At the PBEsol level, cesium tin(IV) iodide double perovskite (+2% strain applied along the [001] axis) shows an elastic strain energy of 0.297 meV/atom and a uniaxial stress (+ tensile, − compressive) of 0.162 GPa. According to PBE+D3(BJ), TaPtSe4 (space group C2/c) (+0.75% uniaxial strain along [010]) has a maximum distance from Se to its first-shell neighbors of 2.663 angstrom and an average strain perpendicular to the loading direction of -0.282 %. At the HSE06@PBE level, ordered AlP0.5As0.5 (space group R3m) (-0.75% (0001) biaxial strain) shows a calculated direct gap Eg,dir of 2.978 eV. At the HSE06@PBE level, ordered AlP0.8As0.2 (space group I-4) (constrained to the Al5P4Sb lattice) shows a calculated VBM–CBM gap of 2.31 eV. According to PET-MAD-S 1.6 (machine-learned potential), Na2CdPb (space group F-43m) has an aggregate compressional wave velocity VP of 2.767 km s⁻¹, a speed of sound (shear waves, polycrystal) of 1.543 km s⁻¹ and a θD from elastic constants of 175.2 K. According to PBE, AuAg (space group Pm-3m) has a calculated VBM–CBM gap of 0.00 eV. According to LDA, La2O3 (lanthanum oxide) (space group P-3m1) has a softest optical mode frequency at q = 0 (negative if unstable) of 108.1 cm^-1. According to PBE, CdZn2Se3 (space group P3m1) (P3m1 site ordering, fraction of unlike pairs = 33%) has a formation energy from the elements of -0.66 eV/atom. According to PET-MAD-S 1.6 (machine-learned potential), ZrTi2Ta2N5 (space group R3m) has a softest optical mode frequency at q = 0 (negative if unstable) of 92.88 cm^-1. At the PBEsol level, PbHfS3 (space group Pnma) (remark: doubtful: it includes the strain energy of another functional's geometry) shows a formation energy from the elements of -1.17 eV/atom. At the PBE level, ZrV2N3 (space group I4/mmm) shows a cell volume per atom of 10.1 A^3/atom. At the revTPSS level, TiNbCo6 (space group P-6m2) (sheared by +1.5% between the [0001] and [1-100] axes) shows a DOS near EF (about ±0.2 eV) of 0.938 states/eV per atom and a maximum atom-resolved spin moment of 0.001 μ_B. According to LDA, ferruccite (sodium tetrafluoroborate) (space group Cmcm) has a calculated VBM–CBM gap of 8.28 eV. Experiment gives Al2O3 (R-3c) a bulk modulus of 253.5 GPa (295 K, Voigt-Reuss-Hill average of measured elastic constants). According to CHGNet 0.3.0 (machine-learned potential), θ-alumina has a K0 of 165 GPa. According to PBE, SnSi5 (space group P3m1) (remark: doubtful: the gap is so narrow that the bands may be inverted) has a CBM effective mass of 0.29 m₀. According to r²SCAN, Sr2SeSO6 (space group Pm) (remark: doubtful: it includes the strain energy of another functional's geometry) has a formation energy from the elements of -2.24 eV/atom. Experiment gives WSSe (alloy, P63/mmc) an optical gap of 1.77 eV (1 layer, micro-photoluminescence peak). At the PBE+rVV10L level, WSSe (space group Pm) (-3.6% (001) biaxial strain) shows a calculated direct gap Eg,dir of 0.916 eV. At the PBEsol level, TiNbN2 (space group P4/mmm) shows a DOS near EF (about ±0.2 eV) of 0.430 states/eV per atom and a Fermi-surface average of vF of 8.425 10⁵ m/s. At the vdW-DF-cx level, WCrO6 (space group P4/mmm) (under 3 GPa pressure) (remark: doubtful) shows a density of states at the Fermi energy of 0.606 states/eV per atom. At the PET-OMat-S (machine-learned potential) level, CaPdCoP2 (space group I-4m2) shows a formation energy from the elements of -0.78 eV/atom. According to PBEsol, Mn5S8 (space group C2/m) has a magnetic moment of 0.14 Bohr magnetons per atom. At the PET-MAD-S 1.6 (machine-learned potential) level, TiTaNb5Ru7 (space group Amm2) (+1% strain applied along the [100] axis) shows a cell volume per atom of 15.7 A^3/atom. At the PBE level, Ti4N4SO (space group Cm) (sheared by +4.5% between the [100] and [010] axes) shows an elastic strain energy of 2.232 meV/atom and a shear stress τ of 0.927 GPa. At the r²SCAN level, Ti2CO2 (space group I-4m2) (uniaxial strain ∥ [100]: +3%, transverse dimensions constant) shows a calculated VBM–CBM gap of 1.25 eV.